First-principles data

Q: What does r2SCAN+D3 give for RbCuZrS3 (space group Cmcm)?
A: The lattice constant a is 3.744 Å, the lattice constant b is 14.507 Å and the lattice constant c is 9.780 Å.
In the lab, it shows a = 3.76 Å (single crystal, 293 K, single-crystal X-ray diffraction, on the paper's own axes).

Task: estimate the r2SCAN result for rock-salt EuTe.
Answer: lattice constant a 6.547 Å
In the lab, it shows a = 6.6 Å (NaCl type, 298 K).

Q: What does OFR2 give for RhPb (space group P6/mmm)?
A: The lattice constant a is 5.670 Å and the lattice constant c is 4.450 Å.
Experiment gives it a = 5.678, c = 4.428 Å (CoSn type, X-ray diffraction).

Q: What does AM05 give for Ba3GeS5 (space group Pnma)?
A: The lattice constant a is 11.970 Å, the lattice constant b is 9.524 Å and the lattice constant c is 8.588 Å.
In experiments on Ba3GeS5 (Pnma), a = 12.053, b = 9.55, c = 8.598 Å (296 K, diffraction, on the paper's own axes).